double perovskite Y2CoMnO6: calculated and measured properties

### Highest zone-center phonon (calculated without LO-TO splitting)
| source | value | notes |
|---|---|---|
| measured | 634 cm⁻¹ | polycrystal, 10 K, Raman |
| HSE06 hybrid DFT | 664 cm⁻¹ | calculated |
| r2SCAN+U | 626 cm⁻¹ | calculated |

### Static dielectric constant
| source | value | notes |
|---|---|---|
| measured | 13 | polycrystal, 5 K, impedance analyser |
| r2SCAN+U and HSE06 | 17.5 | calculated |
| HSE06 hybrid DFT | 17.9 | calculated |

### Curie temperature
| source | value | notes |
|---|---|---|
| measured | 75 K | roughly, by magnetic measurements, on a polycrystal |
| r2SCAN+U | 129 K | calculated |

### Curie-Weiss temperature
| source | value | notes |
|---|---|---|
| measured | 83 K | from the magnetic susceptibility, on a polycrystal |
| r2SCAN+U | 187 K | calculated |